First-principles data

When MgCd2ZnSe4 [R3m] is calculated with SevenNet-0 (machine-learned potential) (remark: without LO-TO splitting), the highest phonon wavenumber at q = 0 (without LO–TO splitting) is 270 1/cm.
When delafossite CuInO2 is calculated with SevenNet-0 (machine-learned potential) (remark: without LO-TO splitting), the highest phonon wavenumber at q = 0 (without LO–TO splitting) is 643 1/cm. As measured, it has a highest zone-centre phonon of 678 cm⁻¹ (3-layer polytype, powder, Raman).
We ran rVV10 on Rh3P3I5Br [P31m] and found that its ΔEf is -0.54 eV atom⁻¹.
We ran DFT-HSE06 on NbPt3 [P4/mmm] and found that its calculated bandgap is 0.00 eV.